First-principles data

1. B20 MnSi in P213, -1.5% biaxial strain in the (001) plane, other dimensions held: GGA-PBE (remark: doubtful) E_strained − E_unstrained 9.135 meV per atom
2. Ge: RPBE Voigt–Reuss–Hill shear modulus 39.75 GPa, E_VRH 97.67 GPa, stiffness matrix element C44 48.70 GPa, vt (polycrystal) 2.895 km s⁻¹, Debye temperature derived from elastic moduli 324.6 K [lab value: shear modulus = 54.8 GPa, Young's modulus = 129 GPa, C44 = 67.1 GPa (diamond structure), transverse speed of sound = 3.2 km/s (cubic), Debye temperature = 362 K]
3. O3-type CrNaO2, -1% [1-100] uniaxial strain: GGA-PBE (remark: not the ground state) magnetic moment 0.75 μ_B/atom
4. HfSi2O6 in C222, +1% uniaxial strain along [010]: GGA-PBE volume per atom 17.3 Å³/atom
5. ZrSiO4 in F-43m: rigid-ion Morse (force field) volume per atom 24.4 Å³/atom [lab value: ZrSiO4 (I41/amd): volume = 10.94 Å³/atom (diffraction)]
6. ordered SnSe1.25S0.75 in Cm: LAK electron effective mass m* 0.36 mₑ
7. HfSiC2 in P3m1: GGA-PBEsol compression modulus 175 GPa
8. AlPd5I2, atomically thin sheet, in-plane uniaxial ε = +1.5%, ⊥ shortest lattice translation: r²SCAN (remark: doubtful) DOS near EF (about ±0.2 eV) 0.292 states/eV per atom
9. NiFeB2 in Pmn21, +0.75% [100] uniaxial strain: DFT-LDA (remark: doubtful) DOS near EF (about ±0.2 eV) 0.352 states/eV per atom
10. GeS, atomically thin sheet: revPBE CBM depth below vacuum 3.16 eV
11. CdPbSSe in P3m1: GGA-PBE calculated minimum direct band gap 1.465 eV
12. ordered Sn0.25Si0.75 in P3m1, under +1.5% shear between [11-20] and [0001]: GGA-PBEsol DOS near EF (about ±0.4 eV) 0.176 states/eV per atom, E_strained − E_unstrained 0.548 meV per atom, stress in shear 0.499 GPa
13. ordered Mg0.75Zn0.25Te in Cmmm, +3% [001] uniaxial strain: PET-OMAD-S (machine-learned potential) volume per atom 25.3 Å³/atom
14. ordered Sn0.2Ge0.4Si0.4 in Cm, biaxial ε∥ = -2%, (100) plane: GFN1-xTB (tight binding) E_strained − E_unstrained 8.015 meV per atom, average of the two in-plane principal stresses (tension taken as positive) -2.620 GPa
15. Al2YScO6 in P-3m1, at 10 GPa: GGA-PBE a 3.302 angstrom, c 11.40 angstrom, mass per unit volume 4.377 g cm⁻³, mean nearest-neighbor separation 1.909 angstrom, shortest bond length from O to its first coordination sphere 1.821 angstrom, longest O bond length in the first coordination shell 1.906 angstrom
16. Ga5InTe6, atomically thin sheet, under an in-plane biaxial strain of -2.4%: r²SCAN calculated minimum direct band gap 1.677 eV
17. beta-Si3N4 in P63/m, at 3 GPa: GGA-PBEsol volume per atom 10.3 Å³/atom [lab value: Si3N4 (P63/m) at ambient pressure: volume = 10.40 Å³/atom (295 K, diffraction)]
18. AlN, +1.6% [11-20] uniaxial strain: HSE06@PBE calculated energy band gap 5.41 eV [lab value: unstrained AlN (hexagonal, P63mc): band gap = 6.0 eV]
19. La2MnNiO6 in Fm-3m: r²SCAN volume per atom 11.4 Å³/atom
20. MgCd in P3m1, +4.5% biaxial strain in the (0001) plane, other dimensions held: GGA-PBE average of the two in-plane principal stresses (tension taken as positive) 3.000 GPa
21. PdPt5Ge2Si in Amm2, biaxial ε∥ = +1.6%, (001) plane: MACE-MPA-0 (machine-learned potential) E_strained − E_unstrained 3.104 meV per atom, average of the two in-plane principal stresses (tension taken as positive) 2.000 GPa
22. ordered Hg0.25Cd0.75S in P3m1, at the lattice parameters of HgZn3S4: GGA-PBE (remark: doubtful) mean clamped-ion dielectric constant 6.865, directionally averaged long-wavelength refractive index 2.620
23. CaAu2Si2 in I4/mmm: SevenNet-l3i5 (machine-learned potential) volume per atom 19.3 Å³/atom [lab value: volume = 18.70 Å³/atom (diffraction)]
24. ordered Ga0.5Al0.5Sb in R3m: GGA-PBEsol (remark: doubtful: the gap is so narrow that the bands may be crossed or inverted) calculated minimum direct band gap 0.107 eV
25. CdSbSnI in Pmmn, at the lattice parameters of CdSbSnBr: GGA-PBEsol DOS near EF (about ±0.2 eV) 0.378 states/eV per atom
26. Zn5AgNi4 in P4/mmm, uniaxially strained by +1.5% along [110], zero transverse strain: PET-OMat-S (machine-learned potential) E_strained − E_unstrained 1.710 meV per atom, uniaxial stress (tension positive) 2.800 GPa
27. MoRu2Si6 in I4/mmm: SCAN (remark: doubtful: it includes the strain energy of another functional's geometry) formation energy -0.30 eV per atom
28. In4BAsSb4 in R3m: PET-OMAD-S (machine-learned potential) (remark: without LO-TO splitting) highest-frequency Γ mode without LO–TO splitting 517 cm-1
29. Mg2Pb in Fm-3m: PET-OMat-S (machine-learned potential) (remark: without LO-TO splitting) highest-frequency Γ mode without LO–TO splitting 194 cm-1
30. ordered Mg0.5Cd0.5Te in P-4m2: GW (G₀W₀@PBE) calculated energy band gap 2.50 eV
31. AlGaO3 in Cm: GGA-PBE a 12.19 angstrom, unit-cell parameter b 3.011 angstrom, c 5.793 angstrom, mass per unit volume 4.658 g cm⁻³, mean nearest-neighbor separation 1.843 angstrom, conventional-cell β 103.9 deg
32. RuCoNiAl6 in P3m1: r²SCAN (remark: doubtful: it includes the strain energy of another functional's geometry) formation energy -0.34 eV per atom